Simulation summary

PET-OMAD-S (machine-learned potential) predicts that Au1 Cu3 Sn4 (P6̄m2) has a polycrystalline shear modulus in the Voigt-Reuss-Hill approximation of 33.14 GPa, a polycrystalline Young's modulus (Hill) of 87.94 GPa, a c11 of 117.7 GPa, a c12 of 72.81 GPa, a c13 of 57.79 GPa and a c33 of 151.4 GPa.

GGA-PBEsol predicts that ordered Hf₀.₂₅Zr₀.₅Ti₀.₂₅O₂ (P4̄2m) (at 2.5 gigapascals) has an average volume per atom of 10.6 Å³ per atom.

PET-OMat-S (machine-learned potential) gives ordered AlTa₀.₅Nb₀.₅O₄ (Cm) a wavenumber of the lowest-lying optical phonon at the Brillouin zone centre (negative if imaginary) of 106.3 cm⁻¹.

PBE+D3 predicts that Li2PbGa (P4/mmm) (on the lattice of Li2PbSn) (remark: doubtful: the k-mesh, or the interpolation on it, may be too coarse) has a DOS near E_F (about ±0.2 eV) of 0.315 states/eV per atom and a mean magnitude of the group velocity on the Fermi surface of 9.059 10⁵ m/s.

GGA-PBEsol predicts that aluminum arsenide (AlAs) (Pa3̄) has a polycrystalline shear modulus in the Voigt-Reuss-Hill approximation of 42.36 GPa, a polycrystalline Young's modulus (Hill) of 106.2 GPa, a c11 of 125.0 GPa, a c12 of 45.17 GPa and a c44 of 44.07 GPa. In the lab, AlAs (F-43m) shows a shear modulus of 42.4 GPa and a Young's modulus of 116 GPa.

GFN1-xTB (tight binding) predicts that Hf2 N7 Ti5 (C2/m) (ordering with C2/m symmetry, 43% of pairs unlike) has an average volume per atom of 9.5 Å³ per atom.

r²SCAN+rVV10 predicts that δ-H₄NBr has an average volume per atom of 10.5 Å³ per atom. In experiments on it, the volume is 10.67 Å³/atom (diffraction).

PET-OMAD-S (machine-learned potential) gives L12 Pd₃Pt a bulk modulus K of 220 GPa.

PET-OMat-S (machine-learned potential) gives Au3 Cu1 Sn4 (P2/m) (under uniaxial strain of +1.5% in the [001] direction) a strain energy of 0.812 meV/atom and a longitudinal stress in uniaxial tension (+) or compression (−) of 0.746 GPa.

WC predicts that ordered Hf₀.₅Zr₀.₂₅Ti₀.₂₅O₂ (I4̄2m) has an average volume per atom of 10.8 Å³ per atom.

GFN1-xTB (tight binding) gives In5GaN6 (Cm) (+1.6% uniaxial strain along [001], other dimensions held) a strain energy of 1.542 meV/atom and a longitudinal stress in uniaxial tension (+) or compression (−) of 1.860 GPa.

GGA-PBE predicts that TaWC2 (P4/mmm) has a formation energy from the elements of -0.20 eV per atom.

HSE06@PBE gives ordered Cd₀.₇₅Zn₀.₂₅S (Pm) (biaxial ε_∥ = +0.5%, (001) plane) a calculated minimum direct band gap of 2.190 eV.

LDA predicts that Cr1 Ga1 Mn2 N1 (P4/mmm) has a DOS near E_F (about ±0.2 eV) of 0.946 states/eV per atom, a spin polarization P close to the Fermi level of 4.61 % and a maximum spin magnetic moment on a single atom of 1.017 μB.

GGA-PBEsol gives wurtzite cadmium telluride (P6₃mc) a c33 of 69.60 GPa, a c44 of 11.44 GPa, a Poisson's ratio (Voigt–Reuss–Hill average) of 0.356, a v_L (polycrystal) of 3.244 km/s, a shear sound speed (polycrystalline) of 1.532 km/s and an elastic Debye temperature θ_D of 157.8 K. In the lab, CdTe (zincblende, F-43m) shows a Poisson's ratio of 0.41, a longitudinal speed of sound of 3.35 km/s, a transverse speed of sound of 1.7 km/s (300 K) and a Debye temperature of 160 K (calorimetric, low-temperature limit).

GGA-PBEsol gives C7 Si6 Sn1 (R3m) (biaxial ε_∥ = +2%, (0001) plane) a calculated minimum direct band gap of 2.321 eV.